First-principles data

[GGA-PBEsol] Ba2HfPbO6 [P4/mmm, no. 123], -2.4% uniaxial deformation along [001]: me* = 0.19 m0
[GGA-PBE] ReMn5Pt2 [P4/mmm, no. 123], +3% (001) biaxial strain, out-of-plane dimension fixed (remark: doubtful): strain energy Es = 18.08 meV atom⁻¹
[r²SCAN] InPS4 [I-4, no. 82]: single-crystal elastic constant C33 = 35.15 GPa, single-crystal elastic constant C44 = 20.46 GPa, Poisson's ratio (Voigt–Reuss–Hill average) = 0.252, longitudinal sound speed in the polycrystalline material = 3.614 km/s, polycrystalline transverse sound velocity = 2.081 km/s, Debye temperature from elastic constants = 235.5 K [observed: C33 40.7 GPa (Brillouin scattering), C44 22.8 GPa (Brillouin scattering)]
[GGA-PBE] pyrochlore Cd2Sb2O7, -3% (001) biaxial strain: theoretical density = 7.017 g/cm3, mean nearest-neighbour distance = 2.047 Å, minimum distance from O to its nearest neighbors = 1.961 Å, maximum first-shell bond length around oxygen = 2.236 Å, (001) out-of-plane strain = 2.449 %